Calculations on Sn2TiO6 (P-31m, no. 162) with r2SCANh yield a calculated E_g of 3.6 eV.

Calculations on ZnHg2Cd2S5 (R3m, no. 160) with DD-RSH-CAM yield a calculated E_g of 1.5 eV.

With DD-RSH-CAM, we obtain for Cs2SeI4 (I4/mmm, no. 139) ((001) in-plane biaxial strain of +1.5%) a calculated E_g of 3.7 eV.

Calculations on Cu2GeTe3 (Imm2, no. 44) (uniaxially strained by -2.25% along [001]) with HSE06 hybrid DFT yield a calculated E_g of 0.0 eV.

Calculations on MgC2 (P42/mnm, no. 136) ((001) in-plane biaxial strain of -0.5%) with WC yield a calculated E_g of 2.5 eV.

With PBEsol+D3(BJ), we obtain for InGa4P2As3 (R3m) (at 3 GPa) a calculated E_g of 0.7 eV.

Calculations on PbBeN2 (I-42d, no. 122) with HSE06 hybrid DFT yield a calculated E_g of 1.2 eV.

With GW (G0W0 from PBEsol), we obtain for LiKO (Cmce, no. 64) (strained +1.5% in shear between [100] and [010]) a calculated E_g of 4.6 eV.

Calculations on InAl3Zn2Ti6 (I4mm, no. 107) with HSE12s yield a calculated E_g of 0.0 eV.

With vdW-DF2, we obtain for epsilon-InSe (P-6m2, no. 187) (strained +3.38% in shear between [1-100] and [0001]) (remark: doubtful: the k-points may have missed a band edge, or a crossing of bands) a calculated E_g of 0.2 eV. Experimentally, unstrained InSe (P-6m2) has a band gap of 1.31 eV (4 K, near-band-edge photoluminescence peak).

With GGA-PBEsol, we obtain for In2Al2NSb3 (R3m) a calculated E_g of 0.0 eV.

Calculations on ZrBa2GeO6 (P4/mmm, no. 123) (constrained to the Ba2ZrSnO6 lattice) with GGA-PBEsol yield a calculated E_g of 1.1 eV.

Calculations on Si5C3 (I-42m) (+3% uniaxial strain along [001], other dimensions held) with HSE06 hybrid DFT yield a calculated E_g of 1.0 eV.

Calculations on Al3Ga2O8 (C2/m, no. 12) (+2% biaxial strain parallel to (010), zero out-of-plane strain) with DFT-LDA yield a calculated E_g of 0.0 eV.

Calculations on Hf3TiC2Ge2 (P3m1) with HSE03 yield a calculated E_g of 0.0 eV.

Calculations on CuI (C2/m) with evGW0@r2SCAN yield a calculated E_g of 2.9 eV. Experiment gives CuI (F-43m) a band gap of 2.94 eV (300 K, direct).